DFT results

## arsenic(III) acetate [R3c]
r2SCAN results
enthalpy of formation: -0.65 eV per atom

## IrNi3Si2 [Pmc21]
r2SCAN results
enthalpy of formation: -0.56 eV per atom

## AlZnSbTe [Pmm2]
r²SCAN+rVV10 results
enthalpy of formation: -0.34 eV per atom

## InPd2 [Pnma]
r2SCAN results
enthalpy of formation: -0.57 eV per atom
expt.: formation enthalpy = -181.2 kJ/mol (powder, 320 K, liquid-tin solution calorimetry)

## Sn2Be2As3P [C2]
r²SCAN+rVV10 results
enthalpy of formation: -0.26 eV per atom

## Sc6BiSe5 [C2/m]
r2SCAN results
enthalpy of formation: -1.62 eV per atom

## potassium neodymium double tungstate [C2/m]
r2SCAN results
enthalpy of formation: -2.76 eV per atom

## SnScNd [I4/mmm]
r2SCAN results
enthalpy of formation: -0.77 eV per atom